First-principles data

BaFeSO (P21/m)
functional: HSEsol
magnetization M: 0.0 Bohr magnetons per atom

cubic Ni4MnSc (F-43m, #216)
functional: HSE03
magnetization M: 1.0 Bohr magnetons per atom

rhombohedral MnCaSi2O6 (R-3, #148), -2% uniaxial deformation along [11-20]
functional: r2SCAN meta-GGA
magnetization M: 0.5 Bohr magnetons per atom

rhombohedral ReCaF6 (R-3, #148)
functional: DFT (PBEsol)
magnetization M: 0.4 Bohr magnetons per atom

MoVS3Se (P3m1)
functional: HSEsol
magnetization M: 0.2 Bohr magnetons per atom

tetragonal InMn (P4/mmm, #123)
functional: DFT (PBEsol)
magnetization M: 1.4 Bohr magnetons per atom

TiAlCo2 (P4/mmm)
functional: MS2
magnetization M: 0.3 Bohr magnetons per atom
experiment: TiAlCo2 (Fm-3m): saturation moment per atom 0.177 μB (at 4.2 or 5 K)

Gd3CsNa2S6 (C2/m)
functional: HSE06 hybrid DFT
magnetization M: 1.8 Bohr magnetons per atom

tetragonal SnAg2CoTe4 (I-42m, #121)
functional: MS0
remark: not the ground state
magnetization M: 0.4 Bohr magnetons per atom

Sc2HfVO (P4/mmm), on the lattice of Sc2HfNbO
functional: HSE06 hybrid DFT
magnetization M: 0.5 Bohr magnetons per atom

tetragonal PdCo2Sc3 (P4/mmm, #123)
functional: r2SCAN meta-GGA
magnetization M: 0.2 Bohr magnetons per atom

BeMn3Se4 (R3m), on the lattice of BeZn3Se4
functional: SOGGA
magnetization M: 1.8 Bohr magnetons per atom

FeScF6 (R-3), on the lattice of FeAuF6
functional: r2SCAN+rVV10
magnetization M: 0.6 Bohr magnetons per atom

tetragonal Al3AgFeMn (I4/mmm, #139)
functional: PBEsol+SOC
magnetization M: 0.4 Bohr magnetons per atom

orthorhombic SnNi4Gd (Cmmm, #65)
functional: DFT (PBEsol)
magnetization M: 1.2 Bohr magnetons per atom

orthorhombic Al2AgCuCo4 (Cmmm, #65), under biaxial strain of +4.5% in the (001) plane
functional: HISS
remark: doubtful: the run may have ended in a false, metastable or unconverged electronic or spin state
magnetization M: 0.9 Bohr magnetons per atom

GdNbO4 (I41/amd), on the lattice of GdVO4
functional: r2SCAN meta-GGA
magnetization M: 1.2 Bohr magnetons per atom

tetragonal Al4NiCuRh6 (I4/mmm, #139), -2.25% biaxial strain in (100), no Poisson relaxation
functional: r2SCAN meta-GGA
magnetization M: 0.2 Bohr magnetons per atom

LuMnNO (P4/mmm)
functional: r2SCAN meta-GGA
remark: not the ground state
magnetization M: 1.2 Bohr magnetons per atom

kagome iron germanide
functional: AM05+SOC
magnetization M: 0.7 Bohr magnetons per atom
experiment: FeGe (B20, P213): saturation moment per atom 0.5 μB (bulk, field-saturated helimagnet)

Ni2In-type CoMnGe, +1.5% uniaxial deformation along [11-20]
functional: r2SCAN meta-GGA
magnetization M: 1.4 Bohr magnetons per atom
experiment: CoMnGe (hexagonal Ni2In-type, P63/mmc): saturation moment per atom 0.9267 μB (literature measurement)

NdPt2 (Fd-3m)
functional: PBEsol+SOC
magnetization M: 1.1 Bohr magnetons per atom
experiment: saturation moment per atom 0.703 μB

MoPbO2 (C2/m)
functional: MS0
magnetization M: 0.0 Bohr magnetons per atom

FeNiPd7 (Fmm2)
functional: rVV10
magnetization M: 0.7 Bohr magnetons per atom

tetragonal manganese distannide (I4/mcm, #140)
functional: N12
magnetization M: 0.6 Bohr magnetons per atom

Fe3Si (Fm-3m), -3.6% uniaxial strain along [110]
functional: r2SCAN meta-GGA
magnetization M: 1.7 Bohr magnetons per atom
experiment: unstrained Fe3Si (DO3, Fm-3m): saturation moment per atom 1.2 μB (extrapolated to 0 K)

tetragonal Mn3Sr2As2O2 (I-4m2, #119)
functional: HSE06 hybrid DFT
magnetization M: 0.6 Bohr magnetons per atom

tetragonal CoNiS2 (P-4m2, #115)
functional: HISS
magnetization M: 0.2 Bohr magnetons per atom

tetragonal Pd4Mn4Ge (I4/mmm, #139), in the unit cell of Ag4Pd4Ge
functional: r2SCAN meta-GGA
magnetization M: 2.0 Bohr magnetons per atom

tetragonal Fe8Pd (I4/mmm, #139)
functional: DFT (PBEsol)
magnetization M: 2.2 Bohr magnetons per atom

tetragonal MnFr2I4Cl2 (I4/mmm, #139)
functional: r2SCAN meta-GGA
magnetization M: 0.3 Bohr magnetons per atom

PdNO2Cl6 (Cmmm), at 1.5 GPa
functional: r2SCAN+D3(BJ)
magnetization M: 0.1 Bohr magnetons per atom